compound & space group & system & method & remark & average volume per atom [Å^3/atom] & experimental value \\
\hline
Hf4ZrN5 & R-3m & at 5 GPa & PET-MAD-S 1.6 (machine-learned potential) & - & 11.5 & - \\
Rb2WI6 & Fm-3m & - & rev-vdW-DF2 & - & 38.8 & - \\
RuCoSi4 & P4/mmm, #123 & - & PET-OMat-S (machine-learned potential) & - & 14.1 & - \\
orthorhombic InS & Pnnm & started as Pnnm & DFT (r2SCAN) & doubtful: it relaxed to a cell whose proportions differ from the given one's by over 8% & 24.8 & volume = 23.29 Å³/atom (diffraction) \\
CoAgCu2 & C2/m & - & MACE-MPA-0 (machine-learned potential) & - & 13.4 & - \\
FeCoPtNi & Pmmm, #47 & under biaxial strain of -2.4% in the (010) plane & DFT (PBEsol) & - & 11.7 & - \\
RbCd2AsSe & I-4m2, #119 & - & DFT (PBE) & - & 35.1 & - \\
hexagonal ZnS & - & - & DFT (PBEsol) & - & 19.3 & volume = 19.81 Å³/atom (diffraction) \\
Ti4InAlP2 & P-6m2, #187 & - & MACE-MPA-0 (machine-learned potential) & - & 17.4 & - \\
defect chalcopyrite ZnGa2Se4 & - & - & DFT (PBEsol) & - & 23.5 & - \\
Al2PAs & Pmn21 & - & PET-OMat-S (machine-learned potential) & - & 22.1 & - \\
paramelaconite (Cu4O3) & - & under biaxial strain of +2.4% in the (001) plane & DFT (LDA) & - & 11.6 & unstrained Cu4O3 (I41/amd): volume = 12.09 Å³/atom (diffraction) \\
Cd2SeTe & P3m1 & +2.4% biaxial strain in the (0001) plane & bond-order (force field) & - & 31.6 & - \\
Li4WO4 & I4/m, #87 & - & DFT (PBEsol) & - & 10.1 & - \\
TaNbO5 & I4mm, #107 & - & PET-MAD-S 1.6 (machine-learned potential) & - & 18.8 & - \\
Ruddlesden–Popper Ba3Sn2O7 & - & - & DFT (PBEsol) & - & 15.4 & - \\